DFT results

In the lab, TaC (Fm-3m) shows a volume of 11.04 Å³/atom (diffraction). Calculations on rock-salt TaC [Fm-3m] with LAK yield a cell volume per atom of 11 A^3/atom.
Calculations on Cd4Hg6TeS3Se6 [Pm] with HSE06 hybrid DFT yield a computed lowest direct bandgap of 0.251 eV.
Calculations on Al4GaP4As [R3m] (+3.6% [0001]/[11-20] shear strain) with HSE06 hybrid DFT yield a computed VBM–CBM gap of 1.9 eV.
Calculations on Ni2Y [Fd-3m] with r2SCAN meta-GGA yield a lowest optical-branch frequency at the BZ center (negative for an imaginary mode) of 128.9 cm-1.